Within DFT-LDA, ordered GaP₀.₄As₀.₆ [I4̄m2] is found to have a hole mass (harmonic mean over directions) of 0.135 m_e.
Within PET-OMat-S (machine-learned potential), NbTi₃O₈ (niobium titanium oxide) [C2/m] (-3% biaxial strain in the (001) plane) is found to have a volume of 11 Å³/atom.
Within GGA-PBEsol, ordered CaCl₁.₅Br₀.₅ [P6̄m2] is found to have a density of 2.151 g/cm³, a mean distance to the nearest neighbour of 2.664 Å, a lattice constant a of 4.712 Å, a lattice constant c of 10.70 Å and a mean distance from the Ca site to its 5 nearest neighbours of 2.702 Å.
wurtzite CdSe (+1.5% biaxial strain in the (0001) plane, other dimensions held) was studied in GGA-PBE, where its lowest optical phonon at the zone centre (negative if imaginary) equals 36.50 cm⁻¹.
Within GGA-PBEsol, ordered Cd₀.₅Zn₀.₅S [P3m1] (+2% uniaxial strain along [0001], other dimensions held) is found to have a lowest optical phonon at the zone centre (negative if imaginary) of 53.35 cm⁻¹.
Within PET-OMat-S (machine-learned potential), Fe6TeSe5 [R3] (at 8 GPa) is found to have a volume of 14 Å³/atom.
scheelite-type MoO₄Sr (+4.5% shear strain between [001] and [110]) was studied in r²SCAN+rVV10, where its theoretical band gap equals 4.1 eV.
As measured, VO2 (P21/c) has a volume of 9.79 Å³/atom (diffraction). Within GGA-PBE, VO₂ (vanadium oxide) [P4₂nm] (remark: not the ground state) is found to have a volume of 10 Å³/atom.
Experiment gives SZn (P63mc) a volume of 19.81 Å³/atom (diffraction). Within GGA-PBEsol, hexagonal SZn is found to have a volume of 19 Å³/atom.
Within PET-OMAD-S+D3(BJ) (machine-learned potential), GaAlN2 [R3m] is found to have a lowest optical phonon at the zone centre (negative if imaginary) of 171.9 cm⁻¹.
Within PBE+D3(BJ), SnPtS₄ (tin platinum sulfide) [P2/m] (at 2 GPa) is found to have a lowest optical phonon at the zone centre (negative if imaginary) of 103.0 cm⁻¹.
Within GGA-PBE, Pb₂ZrNbO₆ (lead zirconium niobium oxide) [P4/mmm] (-2.25% uniaxial strain along [001]) is found to have a theoretical band gap of 0.0 eV.
Within GGA-PBE, a sheet of TaSe2 is found to have a lattice constant a of 3.504 Å, a mean distance to the nearest neighbour of 2.612 Å and a height between the outermost atoms of 3.304 Å.
Al₂BIn₃N₆ [P31m] was studied in GGA-PBEsol, where its volume equals 12 Å³/atom.
Within SevenNet-l3i5 (machine-learned potential), As₅B₄Sb [R3m] is found to have a volume of 16 Å³/atom.
intermetallic Li₂CdPb [F4̄3m] was studied in revPBE, where its theoretical band gap equals 0.0 eV.
Within GGA-PBEsol, CaTe (calcium telluride) [P6₃/mmc] is found to have a lowest optical phonon at the zone centre (negative if imaginary) of 84.60 cm⁻¹.
In experiments on Cu (Fm-3m), the Young's modulus is 124 GPa (bulk). In experiments on Cu (fcc, Fm-3m), the shear modulus is 44 GPa. Within GFN1-xTB (tight binding), hcp Cu is found to have a shear modulus (Hill average) of 19.11 GPa, a Young's modulus (Hill average) of 52.76 GPa, an elastic constant C11 of 100.6 GPa, an elastic constant C12 of 63.38 GPa, an elastic constant C13 of 55.30 GPa and an elastic constant C33 of 111.7 GPa.
Within GGA-PBE, ordered Cd₀.₂₅Zn₀.₇₅S₀.₅Se₀.₅ [Cmm2] is found to have a volume of 23 Å³/atom.
ordered In₀.₅Al₀.₅P₀.₅As₀.₅ [Pmm2] was studied in GW (G0W0@PBE), where its theoretical band gap equals 1.6 eV.
LuAg₂GaO₄ (lutetium silver gallium oxide) [P1̄] (P-1 order) was studied in r²SCAN (remark: doubtful: it includes the strain energy of another functional's geometry), where its energy relative to the C2/m order equals -13.29 meV/atom.
AlBa₄FeNb₂O₁₂ [Amm2] (+1.5% uniaxial strain along [010]) was studied in GGA-PBE, where its volume equals 14 Å³/atom.
Within GGA-PBE, intermetallic VCu₂Sn [Ama2] is found to have an energy of formation of 0.1 eV/atom.
When BiCuOSe (P4/nmm) at ambient pressure is measured, the band gap is 0.82 eV (powder, infrared diffuse reflectance). Within GGA-PBEsol, BiCuOSe [P4/nmm] (at 5 GPa) is found to have a theoretical band gap of 0.4 eV.